Simulation summary

formula & symmetry & system & experiment & functional & remark & result \\
\hline
ordered Ga₀.₅Al₀.₂₅In₀.₂₅As₀.₂₅Sb₀.₇₅ & Cm, No. 8 & - & - & r²SCAN+rVV10 & doubtful: it includes the strain energy of another functional's geometry & energy relative to the composition-weighted average of Ga₂Al₂AsSb₃ and Ga₂In₂AsSb₃ in their Cm forms 14.86 meV/atom \\
MgGeN₂ & P3m1, No. 156 & V(N) (q = 0) (next to 3 Ge and 1 Mg), 36-site supercell & MgGeN2 (Pna21): band gap 4.28 eV (film, optical transmittance) & r²SCAN+D3(BJ) & - & computed max. energy gap near EF 0.534 eV; computed E_LUMO − E_HOMO 0.000 eV \\
Cd₃In(010) surface & Immm, No. 71 & 8.3 Å thick film & - & GGA-PBEsol & - & ⟨dNN⟩ 2.910 Å; z_max − z_min of the slab's atomic positions 5.742 Å; closest atom–atom distance 2.910 Å \\
PtNiGeSi(110) surface & P4mm, No. 99 & 4.7 Å thick film & - & GGA-PBEsol & - & electron work function 4.9 eV \\
ZrWC2 & P-6m2 & - & - & optB88-vdW & doubtful: it includes the strain energy of another functional's geometry & enthalpy of formation -0.2 eV per atom \\
SnGe3 & P3m1 & - & - & GGA-PBE & - & average volume per atom 27 Å^3/atom \\
La2B4O8BrCl & P1 & - & - & GGA-PBEsol & - & enthalpy of formation -2.8 eV per atom \\
Co₃Cu₂(001) surface & C2/m, No. 12 & 11.8 Å thick film & - & GGA-PBE & - & net magnetic moment μ 1.0 Bohr magnetons per atom \\